{"formula": "WVO4", "sg": "P21/c", "xc": "PBEsol", "net magnetic moment [μB/atom]": 0.36}
{"formula": "S1 Se1 Te2 V2", "sg": "P3m1", "xc": "rev-vdW-DF2", "net magnetic moment [μB/atom]": 0.28}
{"formula": "CoMnO3", "sg": "R-3", "xc": "AM05", "net magnetic moment [μB/atom]": 0.00, "observed": "saturation moment per atom 0.144 μB (ilmenite, extrapolated to 0 K and infinite field)"}
{"formula": "Co1 Fe2 Ni1", "sg": "P4/mmm", "case": "-1.5% biaxial strain in the (001) plane", "xc": "LDA", "net magnetic moment [μB/atom]": 1.96}
{"formula": "Cu5 Fe1 O4", "sg": "Aea2", "xc": "r2SCAN", "net magnetic moment [μB/atom]": 0.00}
{"formula": "Ni1 Pd1", "sg": "P63/mmc", "xc": "PBEsol", "net magnetic moment [μB/atom]": 0.52}
{"formula": "La2FeAlO6", "sg": "P4/mmm", "xc": "r2SCAN", "remark": "doubtful", "net magnetic moment [μB/atom]": 0.25}
{"formula": "Fe1 Ni1", "sg": "P4/mmm", "xc": "BLYP", "net magnetic moment [μB/atom]": 1.49, "observed": "Fe0.5Ni0.5 (alloy, Fm-3m): saturation moment per atom 1.65 μB (magnetisation)"}
{"formula": "Mn1 S1", "sg": "P63/mmc", "xc": "PBE", "net magnetic moment [μB/atom]": 0.00}
{"formula": "Li2MnF4", "sg": "Cmmm", "case": "+2% biaxial strain in the (001) plane, other dimensions held", "xc": "PBE+U", "net magnetic moment [μB/atom]": 0.71}
{"formula": "CoCu3", "sg": "P63/mmc", "xc": "PBEsol", "net magnetic moment [μB/atom]": 0.33}
{"formula": "Ta2CoC2", "sg": "P4/mnc", "xc": "PBE", "net magnetic moment [μB/atom]": 0.00}
{"formula": "Ag1 Fe1 Li1 Ni3 O8", "sg": "R3m", "xc": "PBEsol", "net magnetic moment [μB/atom]": 0.02}
{"formula": "Cl6 Co1 Cr1", "sg": "R3", "xc": "LDA", "net magnetic moment [μB/atom]": 0.38}
{"formula": "Rb3NiPb4", "sg": "Pmmn", "xc": "PBE", "net magnetic moment [μB/atom]": 0.00}
{"formula": "FeRuCo2Ni2", "sg": "Pm", "case": "+2% uniaxial strain along [010]", "xc": "PBEsol", "net magnetic moment [μB/atom]": 1.13}
{"formula": "Fe1 La1 O6 Sr1 Ti1", "sg": "F-43m", "case": "-1.5% uniaxial strain along [111]", "xc": "PBEsol", "net magnetic moment [μB/atom]": 0.10}
{"formula": "As2 Co1 Mn1 Sr1", "sg": "I-4m2", "case": "-1.6% biaxial strain in the (001) plane", "xc": "PBEsol", "net magnetic moment [μB/atom]": 0.31}
{"formula": "Cu1 Fe1 Ni1 Pd1", "sg": "Pmm2", "xc": "PBEsol", "net magnetic moment [μB/atom]": 1.03}
{"formula": "Cr1 N3 Ti1 V1", "sg": "P-3m1", "xc": "WC", "net magnetic moment [μB/atom]": 0.31}
{"formula": "Cd1 Mn1 Te2", "sg": "R3m", "xc": "mBJ", "remark": "not the ground state", "net magnetic moment [μB/atom]": 1.25}
{"formula": "Co2 Ge1 Si1", "sg": "P4/mmm", "case": "+2% uniaxial strain along [110], other dimensions held", "xc": "PBEsol", "net magnetic moment [μB/atom]": 0.31}
{"formula": "Cd2 Cu1 Mn1", "sg": "P4/mmm", "case": "-2.4% biaxial strain in the (001) plane", "xc": "PBEsol", "net magnetic moment [μB/atom]": 0.93}
{"formula": "Mn3 Sn2 V3", "sg": "Amm2", "case": "+1.6% biaxial strain in the (001) plane, other dimensions held", "xc": "LDA", "remark": "doubtful", "net magnetic moment [μB/atom]": 0.44}